{"compound": "Zn₅MnPt₆", "space_group": "Immm", "method": "HSE06", "remark": "not the ground state", "volume [Å³ per atom]": 14.4}
{"compound": "HfTi₂C₄", "space_group": "Immm", "method": "r2SCAN", "volume [Å³ per atom]": 9.5}
{"compound": "MnPt3Ni4", "space_group": "P4/mmm", "method": "PBEsol", "remark": "not the ground state", "volume [Å³ per atom]": 12.5}
{"compound": "UPSe", "space_group": "P4/nmm", "system": "+1.6% uniaxial strain parallel to [001]", "expt.": "unstrained UPSe (P4/nmm): volume 21.30 Å³/atom (diffraction)", "method": "PBEsol", "volume [Å³ per atom]": 19.9}
{"compound": "LiAgHgSnS3Te", "space_group": "P1", "method": "PET-OMat-S (machine-learned potential)", "volume [Å³ per atom]": 26.5}
{"compound": "Mn₂SnGe", "space_group": "I4mm", "system": "under biaxial strain of +2% in the (001) plane", "method": "HISS", "volume [Å³ per atom]": 15.1}
{"compound": "C₂N₂O₆S₂", "space_group": "C2/c", "system": "at a pressure of 6 GPa", "method": "optB88-vdW", "volume [Å³ per atom]": 10.6}
{"compound": "Pb₄Cd₂O₄BrCl₃", "space_group": "P1", "system": "under biaxial strain of +0.75% in the (010) plane", "method": "r2SCAN+rVV10", "volume [Å³ per atom]": 22.0}
{"compound": "Ga₄C₃", "space_group": "R3̄m", "method": "r2SCAN", "volume [Å³ per atom]": 12.4}
{"compound": "Al₂STe₂", "space_group": "Imm2", "method": "OFR2", "volume [Å³ per atom]": 28.5}
{"compound": "Ta3Nb2CrC6", "space_group": "P3m1", "method": "PBEsol", "volume [Å³ per atom]": 10.6}
{"compound": "FeCo₃", "space_group": "I4/mmm", "method": "r2SCAN+rVV10", "volume [Å³ per atom]": 10.9}
{"compound": "SnGeSi3", "space_group": "C2/m", "method": "GFN1-xTB (tight binding)", "volume [Å³ per atom]": 24.2}
{"compound": "V₂MoGe₂", "space_group": "P4/mbm", "method": "AM05", "volume [Å³ per atom]": 14.1}
{"compound": "Sn₃Si", "space_group": "I4̄2d", "method": "r2SCAN", "volume [Å³ per atom]": 24.7}
{"compound": "W₄Se₃Te₅", "space_group": "Cm", "method": "rev-vdW-DF2", "volume [Å³ per atom]": 23.8}
{"compound": "BaYBi", "space_group": "I4/mmm", "method": "GAM", "volume [Å³ per atom]": 40.4}
{"compound": "Al3B5N5P3", "space_group": "P3m1", "method": "r2SCAN+rVV10", "volume [Å³ per atom]": 10.5}
{"compound": "Ge₃PO₄F₃", "space_group": "P1", "method": "SevenNet-l3i5+D3(BJ) (machine-learned potential)", "remark": "doubtful", "volume [Å³ per atom]": 15.9}
{"compound": "NaF₅", "space_group": "I4₁/amd", "system": "at a pressure of 5 GPa", "method": "MACE-MPA-0 (machine-learned potential)", "volume [Å³ per atom]": 12.8}
{"compound": "ScNiC₂", "space_group": "P4/nmm", "method": "PET-OMat-S (machine-learned potential)", "volume [Å³ per atom]": 10.3}
{"compound": "Hg₂Zn₅S₇", "space_group": "I4̄m2", "method": "r2SCAN", "volume [Å³ per atom]": 21.2}
{"compound": "HfTaWN3", "space_group": "P3m1", "method": "PET-OMAD-S (machine-learned potential)", "volume [Å³ per atom]": 10.6}
{"compound": "SrI₂", "space_group": "P6₃/mmc", "expt.": "SrI2 (Pbca): volume 41.18 Å³/atom (diffraction)", "method": "vdW-DF3-opt2", "volume [Å³ per atom]": 36.7}
{"compound": "Au₂Ag₃", "space_group": "R3̄m", "method": "MS-PBEl", "volume [Å³ per atom]": 17.0}
{"compound": "Ti₃VCo₄", "space_group": "P4/mmm", "method": "PBEsol", "volume [Å³ per atom]": 12.5}
{"compound": "Fe₆InGa₃Al₂", "space_group": "Cm", "method": "PBEsol", "volume [Å³ per atom]": 12.7}
{"compound": "Hg₂ZnSb₂", "space_group": "P3m1", "method": "PET-OMAD-S (machine-learned potential)", "volume [Å³ per atom]": 25.0}
{"compound": "Hf2ZrSiO8", "space_group": "P-42m", "method": "r2SCAN", "volume [Å³ per atom]": 10.4}
{"compound": "Cs₂AgRhCl₆", "space_group": "Fm3̄m", "method": "HSE06", "volume [Å³ per atom]": 27.1}
{"compound": "Ru₃Ni₂Co₂", "space_group": "R3̄m", "method": "MACE-MPA-0 (machine-learned potential)", "volume [Å³ per atom]": 12.4}
{"compound": "LaYScGaC", "space_group": "Pmmm", "method": "PBEsol", "volume [Å³ per atom]": 22.0}